DFT results

Q: What does HISS give for bismuth-site titanium in Bi2Ge3O9 (space group P6_3/m) (1 out of 4)?
A: The theoretical E_gap (HOMO-LUMO) is 4.070 eV, the net spin magnetization integrated over the cell is 1 μ_B and the largest local spin magnetic moment μ_spin is 0.730 μ_B.

Task: estimate the HSE06 result for the (11-20) face of Au3Ag2In (space group P-6m2) (4.4 Å slab).
Answer: theoretical bandgap 0.00 eV

Q: What does LDA give for the (110) face of Sc5Ag4Al (space group P4/mmm) (7.2 Å slab)?
A: The E_vac − E_F is 3.84 eV.

Task: estimate the r²SCAN result for the (001) face of Y5GeTe4 (space group I4/m) (9.0 Å slab).
Answer: surface energy γ 0.49 J m-2

Q: What does r²SCAN give for a neutral vacancy on the cobalt sublattice in Co2Al3 (space group I4/mmm) (supercell of 25 atoms)?
A: The average DOS within approximately ±0.4 eV of the Fermi level is 0.283 states/eV per atom, the spin polarisation near the Fermi level is 21.18 %, the net spin magnetization integrated over the cell is 2.8 μ_B and the largest local spin magnetic moment μ_spin is 0.898 μ_B.

Q: What does r²SCAN give for the (110) face of InSnBi (space group F-43m) (7.8 Å slab)?
A: The E_vac − E_F is 4.22 eV.

Task: estimate the r²SCAN result for a (11-20) film of BaSrPtSi (about 11 Å thick (on the ordered crystal's own axes), with Ca for the outermost Ba).
Answer: E_vac − E_F 2.98 eV

Task: estimate the SevenNet-l3i5 (machine-learned potential) result for a neutral nitrogen interstitial in TiVGe (space group I4/mmm) (30-atom host supercell, chemical potentials taken from the elemental phases).
Answer: formation energy -2.84 eV

Task: estimate the r²SCAN result for a neutral H interstitial in GaAl5P3As3 (space group Pm) (24-atom cell).
Answer: theoretical largest eigenvalue gap in the neighborhood of the Fermi level 1.195 eV and theoretical E_gap (HOMO-LUMO) 0.000 eV

Q: What does PBEsol give for the (001) face of Ag2ClF2 (space group Fddd) (9.5 Å slab)?
A: The surface energy γ is 0.18 J m-2.

Q: What does r²SCAN give for TiCuSb (space group I4/mmm)?
A: The ΔH_f is -0.27 eV/atom.

Q: What does PBEsol give for indium-site scandium (site 2 of 2) in La9In3O2 (space group P-3m1) (1 out of 6)?
A: The average DOS within approximately ±0.4 eV of the Fermi level is 1.097 states/eV per atom.

Task: estimate the HSE06+D3(BJ) result for selenium-site magnesium (site 1 of 2) in gamma-GaSe (1 out of 14).
Answer: theoretical largest eigenvalue gap in the neighborhood of the Fermi level 0.736 eV and theoretical E_gap (HOMO-LUMO) 0.000 eV
In experiments on undoped GaSe (R3m), the band gap is 2.0 eV.

Q: What does HSE06 give for a neutral vacancy on the silver sublattice (12-fold site) in MgAg5Zn (space group P4/mmm) (supercell of 28 atoms)?
A: The average DOS within approximately ±0.4 eV of the Fermi level is 0.281 states/eV per atom.

Task: estimate the PBEsol result for the (10-10) face of Pb2CdSe3 (space group P-3m1) (14.6 Å slab).
Answer: EA 4.00 eV

Q: What does HSE06 give for the (010) surface of RbGaP (space group C2/m) (9.9 Å film)?
A: The VBM depth below vacuum is 2.50 eV.